DFT results

crystal	symmetry	system	method	volume [Å³/atom]	observed
Au<sub>2</sub>Ga<sub>2</sub>S<sub>3</sub>Se	No. 160	-	r2SCAN+D3(BJ)	24	-
CaY2Au3	P4/mmm	-	WC	23	-
V<sub>2</sub>MoCr	No. 71	-	DFT (PBEsol)	13	-
Ni<sub>5</sub>SiAs	No. 123	uniaxial strain ε = -0.5% along [001]	DFT (PBEsol)	11	-
Hf4NiAl	I422	-	r2SCAN+rVV10	19	-
Zn<sub>2</sub>SiO<sub>4</sub> phase II	-	pressure: 3 GPa	PET-OMAD-S (machine-learned potential)	11	Zn2SiO4 (R-3) at ambient pressure: volume 12.42 Å³/atom (diffraction)
TiNbMo6	P4/mmm	-	DFT (PBEsol)	16	-
In<sub>4</sub>P<sub>3</sub>As	No. 156	uniaxial strain ε = +1.6% along [0001]	DFT (r2SCAN)	27	-
ZnCd2STe2	C222	-	hybrid DFT (HSE06)	27	-
CaCu2SiS2Se2	Fmm2	-	hybrid DFT (HSE06)	21	-
MgRh<sub>5</sub>	No. 155	-	hybrid DFT (HSE06)	14	-
AgGaSn<sub>2</sub>	No. 123	-	HSEsol	22	-
Mg<sub>5</sub>Zn<sub>2</sub>O<sub>7</sub>	No. 139	pressure: 5 GPa	DFT (r2SCAN)	9	-
TaTe4	P4/mcc	-	optB88-vdW	31	TaTe4 (P4cc): volume 28.89 Å³/atom (diffraction)
Ga<sub>2</sub>AlN<sub>2</sub>P	No. 44	+1.6% (001) biaxial strain	DFT (r2SCAN)	14	-
Mg<sub>2</sub>ZrZn<sub>6</sub>	No. 191	-	SevenNet-l3i5 (machine-learned potential)	17	-
CdPb3Se2STe	Cm	-	DFT (PBEsol)	30	-
Sc<sub>3</sub>GaAlN<sub>5</sub>	No. 107	-	DFT (PBEsol)	10	-
KNaLiSb	No. 160	-	DFT (r2SCAN)	33	-
InAl2BAs4	R3m	-	DFT (LDA)	21	-
MgAu<sub>4</sub>Sn	No. 216	-	DFT (LDA)	19	-
NbWRu6Si4	I4/mmm	-	DFT (r2SCAN)	13	-
Zn3SSeTe	Imm2	-	DFT (LDA)	22	-
MgSeO<sub>4</sub>	No. 82	-1.5% (001) biaxial strain	SevenNet-l3i5+D3(BJ) (machine-learned potential)	18	-